First-principles data

MnCo2PdNi4 [Pmmm] | MACE-MPA-0 (machine-learned potential) (remark: without LO-TO splitting) | highest-frequency Γ mode without LO–TO splitting: 237 cm^-1
LiNa<sub>2</sub>SbTe<sub>4</sub> [I-4] | DFT (LDA) (remark: doubtful: the gap is so narrow that the bands may be inverted) | reciprocal of the direction-averaged inverse hole effective mass: 0.594 m_0
SrGeS2 [P4/mmm] | DFT (PBEsol) (remark: without LO-TO splitting) | highest-frequency Γ mode without LO–TO splitting: 288 cm^-1
CuSiF<sub>6</sub> [P-31c] | r2SCAN+rVV10 | largest on-site spin moment: 0.828 μ_B
BaSbAs [P2<sub>1</sub>/m] | DFT (PBEsol) | mean atomic volume: 31 A^3/atom
SrGeF [R-3m], +4.5% shear strain between [1-100] and [11-20] | PBEsol+D3 | reciprocal of the direction-averaged inverse hole effective mass: 0.891 m_0 | elastic strain energy: 4.628 meV atom⁻¹ | shear stress: 1.627 GPa
GaMnNb [I4mm] | hybrid DFT (HSE06) | density of states N(E) averaged over approximately E<sub>F</sub> ± 0.2 eV: 0.463 states/eV per atom | electron spin polarization in an energy window around E<sub>F</sub>: -9.27 % | largest on-site spin moment: 3.203 μ_B
C<sub>10</sub>H<sub>24</sub>N<sub>2</sub>NiO<sub>6</sub> [C2], under an applied pressure of 3 GPa | r2SCAN+rVV10 | lattice constant a: 9.301 Å | lattice constant b: 5.752 Å | unit-cell parameter c: 12.37 Å | density ρ: 1.740 g/cm³ | average nearest-neighbor distance ⟨d<sub>NN</sub>⟩: 1.110 Å | smallest first-neighbour distance of nickel: 2.024 Å; vs measured: C10H24N2NiO6 (C2): a = 9.85, b = 6.428, c = 13.097 Å (single crystal, 150 K, single-crystal X-ray diffraction, on the paper's own axes)
tetragonal InAgS<sub>2</sub> | DFT (r2SCAN) | reciprocal of the direction-averaged inverse hole effective mass: 0.357 m_0
Ti2Mo8AlNi [P-1] | hybrid DFT (HSE06) | density of states N(E) averaged over approximately E<sub>F</sub> ± 0.4 eV: 0.678 states/eV per atom
NbGaSr<sub>2</sub>O<sub>6</sub> [I4/m] | DFT (r2SCAN) | formation energy from the elements: -3.0 eV per atom
Se [C2/c], ε<sub>biax</sub> = +1% in the (001) plane | r2SCAN+D3(BJ) | calculated E<sub>g</sub>^dir: 1.169 eV; vs measured: unstrained Se (P3221): smallest direct gap = 1.95 eV (at an unstated temperature)
Rh<sub>2</sub>FeTe<sub>4</sub> [P-1] | PET-OMat-S (machine-learned potential) | mean atomic volume: 23 A^3/atom
CuAg [R-3m], ε = +1.5% along [0001], all other strain components zero | vdW-DF-cx | density of states N(E) averaged over approximately E<sub>F</sub> ± 0.2 eV: 0.286 states/eV per atom | Fermi-surface average of v<sub>F</sub>: 12.26 10⁵ m/s | elastic strain energy: 2.128 meV atom⁻¹ | applied uniaxial stress (σ > 0 for tension): 3.223 GPa
SnRh<sub>2</sub>Cr [Fm-3m] | DFT (r2SCAN) | formation energy from the elements: -0.4 eV per atom
C10H7F2N3O [P-1], at 1 GPa | r2SCAN+rVV10 | mean atomic volume: 9 A^3/atom; vs measured: C10H7F2N3O (P-1) at ambient pressure: volume = 10.66 Å³/atom (294 K, diffraction)
V<sub>2</sub>S<sub>3</sub> [R-3c] | DFT (PBEsol) | mean atomic volume: 15 A^3/atom
Li<sub>3</sub>Ni<sub>7</sub> [C2/m] | DFT (LDA) | density of states N(E) averaged over approximately E<sub>F</sub> ± 0.2 eV: 1.243 states/eV per atom | electron spin polarization in an energy window around E<sub>F</sub>: -23.17 % | largest on-site spin moment: 0.366 μ_B
ZnCu<sub>2</sub>MgO<sub>4</sub> [Pmm2] | r2SCAN+rVV10 | density of states N(E) averaged over approximately E<sub>F</sub> ± 0.2 eV: 0.160 states/eV per atom | electron spin polarization in an energy window around E<sub>F</sub>: -32.73 % | largest on-site spin moment: 0.532 μ_B
RuRhCo [P3m1] | PBEsol+DMFT | max. long-lived d moment (PM state): 0.990 μ_B | instantaneous d-shell moment (maximum over sites): 1.732 μ_B | mass enhancement factor: 1.933
Pt<sub>2</sub>VS<sub>6</sub> [R-3], ferromagnetic (10-10) planes stacked antiferromagnetically | DFT (LDA) | magnetization M: 0.0 μB per atom
Ti<sub>2</sub>SiGeO<sub>8</sub> [I-4m2] | MACE-MPA-0+D3(BJ) (machine-learned potential) | G<sub>VRH</sub>: 62.42 GPa | Young's modulus (Voigt–Reuss–Hill average): 170.7 GPa | elastic stiffness constant C<sub>11</sub>: 347.8 GPa | elastic stiffness constant C<sub>12</sub>: 139.6 GPa | elastic stiffness constant C<sub>13</sub>: 143.7 GPa | elastic stiffness constant C<sub>33</sub>: 376.6 GPa
Cu<sub>2</sub>BaO<sub>3</sub> [Cmmm] | SevenNet-0 (machine-learned potential) | G<sub>VRH</sub>: 40.14 GPa | Young's modulus (Voigt–Reuss–Hill average): 105.0 GPa | ν<sub>H</sub>: 0.308 | polycrystalline P-wave velocity: 5.084 km/s | transverse wave speed c<sub>T</sub> in a polycrystalline solid: 2.678 km/s | elastic Debye temperature θ<sub>D</sub>: 357.9 K
SiCl<sub>4</sub> [I-43m], under an applied pressure of 1 GPa | HSE06+D3 | electron effective mass m*: 0.63 m_0